| Crystal | Space group | Case | Method | Result | experimental value |
|---|---|---|---|---|---|
| NaMoSi₂O₆ | C2/c, monoclinic | - | r2SCAN | maximum local moment m_max 1.48 Bohr magnetons; μ_0M_s 0.00 T | - |
| high-temperature cubic rubidium perchlorate | - | - | rev-vdW-DF2 | net spin moment 0.00 Bohr magnetons per atom | - |
| MnNbAsO2 | Ama2 | - | r2SCAN | computed direct gap Eg^dir 0.25 eV | - |
| La₄PdO₇ | C2/m, monoclinic | - | r2SCAN+rVV10 | net spin moment 0.00 Bohr magnetons per atom | - |
| K₂MnTiSe₄ | I4̄2m, tetragonal | - | r2SCAN | net spin moment 0.00 Bohr magnetons per atom | - |
| half-Heusler LaPtBi | F-43m | - | r2SCAN+rVV10 | atomic volume 27.4 Å3/atom | - |
| BaTeS₃ | Pnma, orthorhombic | - | HSE06 | computed direct gap Eg^dir 2.95 eV | - |
| U₂BN | P2₁/m, monoclinic | no spin | r2SCAN | atomic volume 13.7 Å3/atom | - |
| Na₂UF₆ | P3̄1m, trigonal | - | r2SCAN+U | atomic volume 15.2 Å3/atom | Na2UF6 (P3): volume = 13.01 Å³/atom (diffraction) |
| AgVF₇ | P1̄, triclinic | - | r2SCAN+U | atomic volume 13.7 Å3/atom | - |
| EuAc2O4Cl | P4/mmm | - | r2SCAN+rVV10 | crystallographic density Dx 7.54 g/cm^3; formation energy with respect to competing phases 121 meV per atom; cohesion energy 6.22 eV atom⁻¹ | - |
| LiVH₃ | R3̄c, rhombohedral | - | r2SCAN | largest altermagnetic band splitting 0.08 eV; energy of the lowest non-altermagnetic order relative to the lowest altermagnetic order 95.0 meV per magnetic atom | - |
| SrLaCuO₄ | I4mm, tetragonal | - | r2SCAN | net spin moment 0.00 Bohr magnetons per atom | - |
| LaThAl2 | Amm2 | no spin | r2SCAN | heat of formation -0.35 eV atom⁻¹ | - |
| LiBaAlSb2 | P3m1 | - | r2SCAN | net spin moment 0.00 Bohr magnetons per atom | - |
| LiMnSb | P4/nmm, tetragonal | - | PBE | atomic volume 19.7 Å3/atom | - |